DFT results

| Compound | Symmetry | Case | Theory | Calculated E_gap [eV] | measured |
|---|---|---|---|---|---|
| Sn₂Ge₆TeSSe₆ | Cm, monoclinic | - | HSE03 | 1.10 | - |
| IrPd | R-3m | (11-20) surface, 6.8 Å film | r²SCAN | 0.00 | - |
| (0 0 1)-oriented baddeleyite-type TiO₂ surface | P2₁/c, monoclinic | film thickness 7.4 Å | HSE | 4.48 | bulk TiO2 (anatase, I41/amd): band gap = 3.2 eV |
| RuCS | Pmn2₁, orthorhombic | - | AM05 | 0.00 | - |
| SnO | Pmn21 | - | GLLB-SC | 2.55 | SnO (P4/nmm): band gap = 0.7 eV (indirect, approximate) |
| VHfO₄ | F222, orthorhombic | - | GGA-PBEsol | 0.00 | - |
| (0001)-oriented hcp Pb surface | - | film thickness 8.8 Å | LDA | 0.00 | bulk Pb (Fm-3m): band gap = 0 eV (a metal, no gap) |
| AlN | F-43m | (110) surface, 7.7 Å film | HSE06@PBE | 3.61 | bulk AlN (zincblende, F-43m): band gap = 5.34 eV |
| PbHfS3 | Pnma | - | HSE03 | 1.55 | - |
| MoSTe | Cm, monoclinic | 2D sheet, 2-layer-thick film | HSE06@PBE | 1.40 | - |
| ordered Sn₀.₅Ge₀.₅Te | Cm, monoclinic | - | B3LYP | 1.32 | - |
| Bi₂Te₂S | R3̄m, rhombohedral | 2D sheet, 3-layer-thick film | HSE06@PBE | 0.69 | bulk Bi2Te2S (R-3m): band gap = 0.22 eV (polycrystal, from the Seebeck coefficient against temperature) |
| In2Sb2Se3Te3 | Imm2 | - | rSCAN | 0.00 | - |
| BN | P6̄m2, hexagonal | 2D sheet, 4-layer-thick film | LDA | 4.16 | BN (P-6m2): optical gap = 5.83 eV (film, 1 layer, UV-vis absorption) |
| PtSnS₂Se₂ | P2/m, monoclinic | - | GLLB-SC | 0.52 | - |
| CdLi | P4/mmm, tetragonal | - | GGA-PBE | 0.00 | - |
| MgNaF₃ | Pnma, orthorhombic | - | LDA | 6.75 | - |
| (0 1 0)-oriented NbZrHfN₃ surface | Imm2, orthorhombic | film thickness 4.5 Å | r²SCAN | 0.00 | - |
| GaAlO3 | R-3 | (11-20) surface, 9.8 Å film | HSE06@PBE | 4.08 | GaAlO3 (alloy, R-3c): band gap = 6.45 eV (film, XPS energy-loss onset) |
| SiC₂O₆ | C222, orthorhombic | - | r²SCAN | 7.33 | - |
| ThSb2 | P4/nmm | (100) surface, 8.7 Å film | rev-vdW-DF2 | 0.00 | - |
| α-AlLiO₂ | R3̄m, rhombohedral | - | PBE0@PBE | 9.05 | - |
| SnPbO₂ | Imma, orthorhombic | - | GGA-PBE | 0.97 | - |
| BiSbTe₃ | R3m, rhombohedral | 2D sheet, 3-layer-thick film | PBE+D3(BJ) | 0.34 | - |